First-principles data

La4BaSi3O13 (No. 173)
functional: r2SCAN
magnetic moment: 0.0 μB per atom

Cs4Si4Te3Se7 (P213), (111) surface
functional: r²SCAN+rVV10
surface energy: 0.2 J/m²

VPbTl2O4 (No. 62)
functional: r²SCAN+U
volume: 21 Å³ per atom

Al4GaN5(10-11) surface (No. 156)
functional: r2SCAN
remark: may be polar
surface energy: 2.6 J/m²

ErLi2RbBr4Cl2 (No. 5)
functional: r²SCAN+rVV10
bulk modulus: 16 GPa

full-Heusler AlMnCo2
functional: r2SCAN
magnetic moment: 1.0 μB per atom
experiment: saturation moment per atom 1.018 μB

V4CaO11 (No. 12)
functional: DD-r²SCANH
excess of the least direct gap over the band gap by DD-r2SCANH: 0.05 eV

Ti7ScTlO16 (No. 1)
functional: r²SCANh
formation energy: -3.2 eV per atom